At the GGA-PBE level, the (001) surface of RuTe₂ in Pa3̄ (9.7 Å thick film) shows a mean distance to the nearest neighbour of 2.592 Å, a distance between the film's outermost nuclei of 8.039 Å and a shortest distance between two atoms of 2.537 Å.
At the SevenNet-0 (machine-learned potential) level, ordered GaAl₀.₅In₀.₅O₃ in R3 shows a shear modulus (Hill average) of 75.95 GPa, a Young's modulus (Hill average) of 200.4 GPa, a highest zone-centre vibration of the computed cell of 645.0 cm⁻¹, an energy of mixing from GaAlO3 and GaInO3 in the R-3 structure of 28.77 meV/atom, a Poisson's ratio (Hill average) of 0.319 and a longitudinal speed of sound in a polycrystal of 6.892 km/s.
At the GGA-PBE level, ZrW3O8 in P1 (remark: doubtful: the cell and its end members may not have kept one structure) shows an energy of mixing from ZrO2 and WO2 in the P21/c structure of 62.81 meV/atom.
At the MACE-MPA-0 (machine-learned potential) level, the (001) surface of Nb₅Sb₄ in I4/m (5.4 Å thick film) shows a surface energy of 1.37 J/m².
According to rev-vdW-DF2, the (110) surface of ordered In₀.₅Al₀.₅N in I4̄2d (6.6 Å thick film) has an electron affinity of 4.47 eV.
At the r²SCAN level, a B_C center (site 2 of 4) in ZrTa₂C₃ in P3̄m1 (1 in every 18 substituted) shows a substitution energy of 0.64 eV.
At the GGA-PBE level, a Ti_Ga center (site 1 of 5) in Ga₅AlAs₆ in P3m1 (1 in every 15 substituted) (remark: doubtful) shows a substitution energy of 0.46 eV.
At the GGA-PBE level, PdNiGeSi in Pmm2 shows a density of states within about 0.2 eV of the Fermi level of 0.305 states/eV per atom and a mean Fermi velocity of 6.323 10⁵ m/s.
At the GGA-PBE level, a neutral Cs vacancy in CsRbZrCl6 in F-43m (36-atom cell) shows a net spin moment of the cell of 0.997 μB and a largest spin moment on one atom of 0.020 μB.
According to GGA-PBEsol, the (010) surface of Sr2CN2Cl2 in C2/m (8.5 Å film) has a mean distance to the nearest neighbour of 2.068 Å, a distance between the film's outermost nuclei of 6.641 Å and a shortest distance between two atoms of 1.235 Å.
According to GGA-PBE, a V_C× center in Hf₃ZrCN₃ in I4mm (supercell size: 32 atoms) has a density of states within about 0.4 eV of the Fermi level of 0.310 states/eV per atom.
At the PBE0@PBE level, the (112̄0) surface of ordered AlP₀.₂₅As₀.₅Sb₀.₂₅ in P3m1 (10.2 Å thick film) shows a calculated band gap of 2.33 eV.
At the GGA-PBEsol level, the (100) surface of NaZnAs in P4/nmm (6.2 Å thick film) shows an ionization potential of 3.72 eV.
As measured, the (110) surface of Nb (Im-3m) has a work function of 4.33 eV ((110) face, photoelectric). According to r²SCAN, the (110) surface of Nb in Im-3m (9.4 Å film) has a work function of 4.59 eV.
At the LAK level, Ba substituting for La in LaPd2Ge2 in I4/mmm (1 in 5) shows a density of states within about 0.4 eV of the Fermi level of 0.545 states/eV per atom.
At the GGA-PBE level, the (110) surface of zinc-blende GaSb in F4̄3m (8.6 Å thick film) (remark: doubtful: it includes the strain energy of another functional's geometry) shows a surface energy of 0.46 J/m².
At the GGA-PBE level, the (100) surface of AgCuIn4 in I422 (13.5 Å film) shows a density of states within about 0.2 eV of the Fermi level of 0.399 states/eV per atom.
According to GGA-PBEsol, a Cs_K center (10-fold site) in K₃ZnH₅ in I4/mcm (1 in every 12 substituted) has a lattice constant a of 7.414 Å, a lattice constant c of 11.09 Å, a mean distance from the doped site to its 10 nearest neighbours of 3.072 Å and a change in volume per atom of 2.741 %.
At the LDA level, the (010) surface of PbZrS₃ in Pnma (3.7 Å thick film) shows an ionization potential of 6.36 eV.
In the lab, SnS2 (P-3m1) shows a smallest direct gap of 2.88 eV (optical measurement). At the r2SCAN+D3(BJ) level, berndtite (SnS₂) in P3̄m1 shows a calculated smallest direct gap of 2.251 eV.
According to GGA-PBE, a neutral H interstitial in Ni in Fm-3m (27-atom cell, from the pure elements) has a formation energy of 0.10 eV.
As measured, PbS (Fm-3m) has an ionisation energy of 5 eV (photoemission threshold). According to HSE, the (001) surface of galena (PbS) (14.8 Å thick film) has an ionization potential of 4.60 eV.
At the r²SCAN level, a two-dimensional (2D) nanosheet of 1T-NbS₂ (2-layer) shows a density of states within about 0.2 eV of the Fermi level of 0.564 states/eV per atom.
According to rev-vdW-DF2, Zr₂SnPtS₈ in C2/m has a hole mass (harmonic mean over directions) of 0.551 m_e.